DFT results

ScNi3BeGa (R3m) | r²SCAN | V/N 12 A^3/atom
Ba2AuBi (Fm-3m) | r²SCAN | ρ 7.76 g cm⁻³ | energy above the convex hull of competing phases 26 meV per atom | cohesive energy 3.48 eV atom⁻¹
Li2BeO2 (Amm2) | r2SCAN+rVV10 | ρ 2.07 g cm⁻³ | energy above the convex hull of competing phases 117 meV per atom | cohesive energy 4.87 eV atom⁻¹
Ni3Sn (Pmmn) | PBE | V/N 13 A^3/atom [measured: Ni3Sn (Fm-3m): volume 13.37 Å³/atom (diffraction)]
tetragonal CsAuCl3 perovskite (I4/mmm) | r²SCAN | ion-clamped dielectric constant (r²SCAN) 6.16
Fe5O6 (C2/m) | r2SCAN+U | E_form -1.5 eV atom⁻¹
Rb3Tl3Cr2Se6 (P-62m) | PBE | site magnetic moment (max.) 2.70 μB | spontaneous magnetization 0.00 T | energy of the lowest non-ferromagnetic order relative to the ferromagnetic state -75 meV per magnetic atom
Y3Pb (Pm-3m) | r²SCAN | ρ 6.67 g cm⁻³ | energy above the convex hull of competing phases 119 meV per atom | cohesive energy 4.17 eV atom⁻¹ | DOS at the Fermi level 0.58 per eV per atom